First-principles data

PBEsol gives CoNi2Pd in R-3m (remark: without LO-TO splitting) a highest zone-center phonon frequency of 300 cm⁻¹.
r2SCAN predicts that tetragonal Ti₂W in No. 139 (+3% biaxial strain in (001), no Poisson relaxation) (remark: without LO-TO splitting) has a highest zone-center phonon frequency of 266 cm⁻¹.
r2SCAN gives monoclinic SiGeO₄ in No. 13 (remark: without LO-TO splitting) a highest zone-center phonon frequency of 879 cm⁻¹.
SevenNet-l3i5 (machine-learned potential) gives tetragonal La₃Zn₂Sn in No. 123 (remark: without LO-TO splitting) a highest zone-center phonon frequency of 114 cm⁻¹.
r2SCAN predicts that rhombohedral In₃AlPSb₃ in No. 160 (remark: without LO-TO splitting) has a highest zone-center phonon frequency of 412 cm⁻¹.
GFN1-xTB (tight binding) gives anti-CdI2-type Ti₂O in No. 164 ([11-20], [1-100] shear strain component = +1.5%) (remark: without LO-TO splitting) a highest zone-center phonon frequency of 345 cm⁻¹.
r2SCAN gives trigonal Rh₂Al₂Sn in No. 164 (remark: without LO-TO splitting) a highest zone-center phonon frequency of 336 cm⁻¹.
r2SCAN gives MgTiRhIn in F-43m (on the lattice of MgTiRhAl) (remark: without LO-TO splitting) a highest zone-center phonon frequency of 355 cm⁻¹.
r2SCAN predicts that orthorhombic PdSb₂ in No. 58 (remark: without LO-TO splitting) has a highest zone-center phonon frequency of 201 cm⁻¹.
r2SCAN gives MgYPdAu in F-43m (remark: without LO-TO splitting) a highest zone-center phonon frequency of 221 cm⁻¹.
PBEsol+D3(BJ) predicts that hexagonal RbICl₂ in No. 194 (remark: without LO-TO splitting) has a highest zone-center phonon frequency of 295 cm⁻¹.
PET-OMat-S (machine-learned potential) gives Fe2As2O7 in C2/m (on the lattice of Fe2P2O7) (remark: doubtful: it relaxed to a cell whose proportions differ from the given one's by over 8%; without LO-TO splitting) a highest zone-center phonon frequency of 1008 cm⁻¹.
PBEsol predicts that orthorhombic Cd₂Be₂S₃Se in No. 38 (P = 5 GPa) (remark: without LO-TO splitting) has a highest zone-center phonon frequency of 575 cm⁻¹.
LDA gives Au2Cu3 in I4/mmm (at 3 GPa) (remark: without LO-TO splitting) a highest zone-center phonon frequency of 248 cm⁻¹.
r2SCAN predicts that D022 VNi₃ in No. 139 (remark: without LO-TO splitting) has a highest zone-center phonon frequency of 279 cm⁻¹.
PBEsol gives TiAl3-type Pd₃In (remark: without LO-TO splitting) a highest zone-center phonon frequency of 207 cm⁻¹.
r2SCAN gives TiWSi2C4 in P3m1 (remark: without LO-TO splitting) a highest zone-center phonon frequency of 777 cm⁻¹.
rVV10 predicts that monoclinic TiZr₂S₂Se₄ in No. 12 (+2.25% (010) biaxial strain) (remark: without LO-TO splitting) has a highest zone-center phonon frequency of 295 cm⁻¹.
When unstrained Mg2GeO4 (Fd-3m) is measured, the highest zone-centre phonon is 777 cm⁻¹ (powder, Raman). PET-OMAD-S (machine-learned potential) predicts that cubic Mg₂GeO₄ in No. 227 (uniaxial strain ε = +3% along [001]) (remark: without LO-TO splitting) has a highest zone-center phonon frequency of 747 cm⁻¹.
HSE06 predicts that monoclinic SrAsH in No. 11 (+1.6% biaxial strain in (010), no Poisson relaxation) (remark: without LO-TO splitting) has a highest zone-center phonon frequency of 2004 cm⁻¹.
LDA predicts that orthorhombic InAlAsBi in No. 17 (remark: without LO-TO splitting) has a highest zone-center phonon frequency of 320 cm⁻¹.
r2SCAN predicts that stannite Ag₂ZnSnTe₄ (remark: without LO-TO splitting) has a highest zone-center phonon frequency of 187 cm⁻¹.
r2SCAN gives tetragonal AgHg₂AlS₄ in No. 121 (remark: without LO-TO splitting) a highest zone-center phonon frequency of 423 cm⁻¹.
SevenNet-0+D3(BJ) (machine-learned potential) gives SnSiO4 in Pnc2 (remark: without LO-TO splitting) a highest zone-center phonon frequency of 881 cm⁻¹.
PBEsol predicts that trigonal RbLiCdF₆ in No. 149 (remark: without LO-TO splitting) has a highest zone-center phonon frequency of 439 cm⁻¹.
PBEsol predicts that monoclinic ZrTiSb₂O in No. 12 (remark: without LO-TO splitting) has a highest zone-center phonon frequency of 671 cm⁻¹.
PBEsol predicts that InGaAl2N4 in R-3m (-1% uniaxial strain along [0001]) (remark: without LO-TO splitting) has a highest zone-center phonon frequency of 724 cm⁻¹.
PBEsol gives triclinic CaMgTl₂BrCl₅ in No. 1 (P = 2 GPa) (remark: without LO-TO splitting) a highest zone-center phonon frequency of 321 cm⁻¹.
PET-OMat-S (machine-learned potential) gives cubic Cu₃AsSe₄ in No. 215 (remark: without LO-TO splitting) a highest zone-center phonon frequency of 202 cm⁻¹.
PBEsol predicts that rhombohedral Na₃WO₃F₃ in No. 146 (uniaxial strain ε = -1.2% along [0001]) (remark: without LO-TO splitting) has a highest zone-center phonon frequency of 914 cm⁻¹.
r2SCAN predicts that monoclinic In₄AlSb₃P₂ in No. 8 (+0.5% (001) biaxial strain) (remark: without LO-TO splitting) has a highest zone-center phonon frequency of 403 cm⁻¹.
BLYP gives cubic AlVO₄ in No. 216 (remark: without LO-TO splitting) a highest zone-center phonon frequency of 1004 cm⁻¹.